Q: What does DFT-PBEsol give for InAlP2 (space group P3m1) (+3% uniaxial strain along [1-100])?
A: The volume is 23.1 Å^3/atom.

In the lab, unstrained SrTiO3 (Pm-3m) shows a volume of 11.91 Å³/atom (diffraction).
Task: estimate the PET-OMat-S (machine-learned potential) result for tausonite (SrTiO3) (+1% uniaxial strain along [001]).
Answer: volume 12.3 Å^3/atom

Q: What does r2SCAN+rVV10 give for Na3V6N11 (space group P4bm) (at 5 GPa)?
A: The volume is 12.7 Å^3/atom.

Q: What does SevenNet-0 (machine-learned potential) give for Pb4C3Ge (space group P-4m2) (remark: doubtful: it relaxed to a cell whose proportions differ from the given one's by over 8%)?
A: The volume is 22.4 Å^3/atom.

Task: estimate the DFT-PBE result for Nb4CN3 (space group P3m1) (-2.25% biaxial strain in the (0001) plane).
Answer: volume 13.0 Å^3/atom

Task: estimate the PET-OMAD-S (machine-learned potential) result for LaSiGeTaO8 (space group I-4m2) (-1.5% biaxial strain in the (100) plane).
Answer: volume 12.0 Å^3/atom

Q: What does PET-MAD-S 1.6 (machine-learned potential) give for GaInAl2N4 (space group P4/mmm) (at 2 GPa)?
A: The volume is 9.7 Å^3/atom.

Task: estimate the DFT (LDA) result for TiMo3S4Se4 (space group Pmm2) (+2% biaxial strain in the (010) plane).
Answer: volume 18.9 Å^3/atom

Task: estimate the DFT-PBEsol result for ZrTi2FeNi2 (space group P21/m) (-1% biaxial strain in the (001) plane).
Answer: volume 13.8 Å^3/atom

Experiment gives unstrained LiGeTaO5 (C2/c) a volume of 12.59 Å³/atom (diffraction).
Q: What does PET-OMat-S (machine-learned potential) give for LiGeTaO5 (space group C2/c) (+2.4% uniaxial strain along [010])?
A: The volume is 13.1 Å^3/atom.

Q: What does DFT-PBE give for TaTi2C2Si (space group P-6m2)?
A: The volume is 12.3 Å^3/atom.

Q: What does MACE-MPA-0 (machine-learned potential) give for Sr2ZrSnO6 (space group P4/mmm)?
A: The volume is 14.3 Å^3/atom.

Measurements on Fe3Si (Fm-3m) find a volume of 11.24 Å³/atom (diffraction).
Task: estimate the SCAN result for Fe3Si (space group Fm-3m) (remark: doubtful).
Answer: volume 10.9 Å^3/atom

Q: What does DFT-r2SCAN give for GeSi5 (space group Pmma)?
A: The volume is 20.5 Å^3/atom.

In the lab, unstrained Ag (P63/mmc) shows a volume of 17.81 Å³/atom (diffraction).
Q: What does EAM (force field) give for hcp Ag (space group P63/mmc) (-1.5% biaxial strain in the (11-20) plane)?
A: The volume is 17.0 Å^3/atom.

Task: estimate the rSCAN result for BAlN2 (space group P-6m2).
Answer: volume 9.7 Å^3/atom

In the lab, unstrained WS2 (P63/mmc) shows a volume of 17.68 Å³/atom (diffraction).
Task: estimate the PBE+D3(BJ) result for WS2 (space group P63/mmc) (+1.2% biaxial strain in the (0001) plane).
Answer: volume 17.7 Å^3/atom

Task: estimate the DFT (LDA) result for Al4PSb2As (space group Pmm2) (at 4 GPa).
Answer: volume 23.3 Å^3/atom

Task: estimate the DFT-PBE result for SnSi2O6 (space group C2).
Answer: volume 14.9 Å^3/atom

Q: What does GFN1-xTB (tight binding) give for W2MoVS8 (space group Pmm2)?
A: The volume is 16.7 Å^3/atom.

Task: estimate the DFT-PBEsol result for Nb2Mo3 (space group C2/m) (+2% uniaxial strain along [100]).
Answer: volume 16.2 Å^3/atom

Q: What does DFT (LDA) give for SrHfCu10 (space group P6/mmm) (+0.75% biaxial strain in the (10-10) plane)?
A: The volume is 13.6 Å^3/atom.

Task: estimate the DFT-PBEsol result for Cu2AlSn (space group P-6m2).
Answer: volume 16.6 Å^3/atom

In experiments on NaFeO2 (Pna21), the volume is 13.60 Å³/atom (diffraction).
Q: What does PET-OMat-S (machine-learned potential) give for alpha-NaFeO2 (space group R-3m) (remark: not the ground state)?
A: The volume is 11.0 Å^3/atom.